Q: What does r²SCAN+rVV10 give for Ti5Re3Cd2 [P4mm]?
A: The heat of formation is -0.30 eV per atom.

Q: What does hybrid DFT (HSE06) give for V₄Al₆Ca₅O₂₄ [I4₁22, #98]?
A: The heat of formation is -2.96 eV per atom.

Task: estimate the DFT (r2SCAN) result for InMgBa [P4/nmm, #129].
Answer: heat of formation -0.44 eV per atom

Q: What does DFT (r2SCAN) give for Cs2Rb6K6Si4Te3F24 [R-3m]?
A: The heat of formation is -2.98 eV per atom.

Task: estimate the DFT (r2SCAN) result for CaSO4 [I41/a].
Answer: heat of formation -2.34 eV per atom
Experiment gives CaSO4 (Cmcm) a formation enthalpy of -1432.7 kJ/mol (298 K).

Q: What does DFT (r2SCAN) give for Ga₂SrSi₂O₈ feldspar?
A: The heat of formation is -2.77 eV per atom.

Q: What does r²SCAN+rVV10 give for YBiS3 [Pnma]?
A: The heat of formation is -1.40 eV per atom.

Task: estimate the DFT (r2SCAN) result for SnRu₂La₂ [C2/c, #15].
Answer: heat of formation -0.48 eV per atom

Q: What does DFT (r2SCAN) give for CuOs₂₆Hf₂₇ [Pm3̄m, #221] (NM calculation)?
A: The heat of formation is -0.75 eV per atom.

Task: estimate the DFT (r2SCAN) result for TiNi2Cd3 [Fd-3m].
Answer: heat of formation -0.21 eV per atom

Task: estimate the r²SCAN+rVV10 result for OsSbS [P21].
Answer: heat of formation -0.28 eV per atom

Task: estimate the DFT (r2SCAN) result for WV₂ [Cmme, #67].
Answer: heat of formation -0.02 eV per atom

Q: What does DFT (r2SCAN) give for W₂BiS₄Cl₃ [P312, #149]?
A: The heat of formation is -0.97 eV per atom.

Task: estimate the r²SCAN+rVV10 result for Zn₂CdHgTe₄ [I4̄, #82].
Answer: heat of formation -0.43 eV per atom

Q: What does DFT (r2SCAN) give for Sn₂HoLiTe₄ [Cmmm, #65]?
A: The heat of formation is -0.88 eV per atom.

Q: What does r²SCAN+U give for BaCo2(AsO4)2 [R-3]?
A: The heat of formation is -1.86 eV per atom.

Q: What does DFT (r2SCAN) give for La5YO8(NO3)2 [Cmmm]?
A: The heat of formation is -2.64 eV per atom.

Task: estimate the DFT (r2SCAN) result for Ni4Al7Se2 [R-3m].
Answer: heat of formation -0.59 eV per atom

Task: estimate the r²SCAN+rVV10 result for Ga₃InSb₄ [P4̄3m, #215].
Answer: heat of formation -0.19 eV per atom

Task: estimate the hybrid DFT (HSE06) result for RhScO₃ [R3̄, #148].
Answer: heat of formation -2.27 eV per atom

Task: estimate the DFT (r2SCAN) result for Lu₈Ca₃SrO₁₆ [P4̄m2, #115].
Answer: heat of formation -3.63 eV per atom

Q: What does DFT (r2SCAN) give for Ba2ZrTiS6 [Pc]?
A: The heat of formation is -2.02 eV per atom.

Task: estimate the r²SCAN+rVV10 result for InBiS₃ [Pnma, #62].
Answer: heat of formation -0.58 eV per atom

Task: estimate the DFT (r2SCAN) result for Nb₆Zr₁₃C₁₈O₂ [R3̄m, #166].
Answer: heat of formation -1.09 eV per atom

Task: estimate the r²SCAN+rVV10 result for hexagonal yttrium sulfide fluoride.
Answer: heat of formation -3.33 eV per atom

Q: What does DFT (r2SCAN) give for Mo₂Al₄O₉ [P3̄c1, #165]?
A: The heat of formation is -2.80 eV per atom.

Task: estimate the DFT (r2SCAN) result for AcRaS₂ [I4₁/amd, #141].
Answer: heat of formation -2.22 eV per atom

Q: What does DFT (r2SCAN) give for calcium pyrovanadate [P1̄, #2]?
A: The heat of formation is -3.02 eV per atom.
When it is measured, the formation enthalpy is -3083 kJ/mol (298 K, Kubaschewski's thermochemical tables).

Task: estimate the DFT (r2SCAN) result for InPd₅Ti₃ [P4/mmm, #123].
Answer: heat of formation -0.60 eV per atom

Task: estimate the r²SCANh result for Ag23PbCdO4(PO4)7 [P1].
Answer: heat of formation -1.17 eV per atom

Q: What does DFT (r2SCAN) give for Ni26IrPt4AuGe30BAs [Pm]?
A: The heat of formation is -0.26 eV per atom.

Q: What does DFT (r2SCAN) give for PbZnPtPd [Cmcm, #63]?
A: The heat of formation is -0.40 eV per atom.